Computed values

(100) γ-cuprous bromide surface in F-43m by r2SCAN meta-GGA → surface energy 0.12 J/m2
BeCN2 in Pnma by r2SCAN meta-GGA → shear modulus 70 GPa, Young's modulus 173 GPa
Sc2Si in Pnma by r2SCAN meta-GGA → net magnetic moment 0.61 μB/atom
Na3AlSiO4(CO3) in P21/m by HSE06 hybrid DFT → calculated band gap 6.08 eV
rocksaline MgMoN2 by derived from AFQMC on cohesion (with the RPA's size correction) → correlation contribution to the cohesive energy 3.63 eV per atom
Mn2BeSi3 in P4/mmm by r2SCAN meta-GGA (remark: the magnetic order is undecided) → largest atomic moment 0.08 μB, magnetisation 0.01 T, size of the spin polarisation at Fermi level 61 %, lead of parallel spins over the best other order 0.0 meV per magnetic atom
MgFeCu2 in P1 by r2SCAN meta-GGA → density 6.39 g/cm³, energy above competing phases 38 meV/atom, cohesive energy 3.60 eV/atom, states at Fermi level 0.45 per eV per atom
LiNbO3-type LiOsO3 in R3c by r2SCAN meta-GGA → net magnetic moment 0.00 μB/atom
RhSiSb in P21, NM calculation by r2SCAN+rVV10 → formation energy -0.52 eV/atom
NiRuCl6 in P-31c by r2SCAN+U+rVV10 → formation energy -0.83 eV/atom
(010) lithium gallium sulfide surface in Pca21, another termination by r2SCAN meta-GGA → surface energy 0.58 J/m2
Ba2Y2S5 in P21/m by r2SCAN meta-GGA → formation energy -2.38 eV/atom
Cs12GaGe4NbS18 in Cm by r2SCAN+rVV10 → volume 33.7 Å³/atom
Mn2GaGe in I4/mmm, (112) surface by r2SCAN meta-GGA → work function 4.39 eV
Sn(NO3)2 in P-3m1 by r2SCAN+rVV10 → density 3.44 g/cm³, energy above competing phases 314 meV/atom, cohesive energy 3.84 eV/atom
VCo in Pm-3m by r2SCAN meta-GGA → volume 12.1 Å³/atom
AgMnSbO4F2 in P21/c by r2SCAN+U → volume 11.6 Å³/atom
Ca5GeP2 in Pnma by r2SCAN meta-GGA → volume 27.3 Å³/atom
Li2FeF4 in Fdd2 by r2SCAN+U → density 3.20 g/cm³, energy above competing phases 52 meV/atom
ScAs3Se6 in P-1 by r2SCAN+rVV10 → density 5.06 g/cm³, energy above competing phases 14 meV/atom
Bi2O3 in Fdd2 by r2SCAN meta-GGA → bulk modulus 27 GPa; vs expt.: Bi2O3 (alpha, monoclinic, P21/c): bulk modulus = 85.4 GPa (powder, 300 K, high-pressure synchrotron XRD)
NdAlBi2 in I4122 by r2SCAN+rVV10 (remark: 4f moments left out) → net magnetic moment 0.00 μB/atom
NiZrN2 in Cmcm by r2SCAN meta-GGA → net magnetic moment 0.00 μB/atom
SrZn2N2 in P-3m1 by r2SCAN meta-GGA → volume 13.4 Å³/atom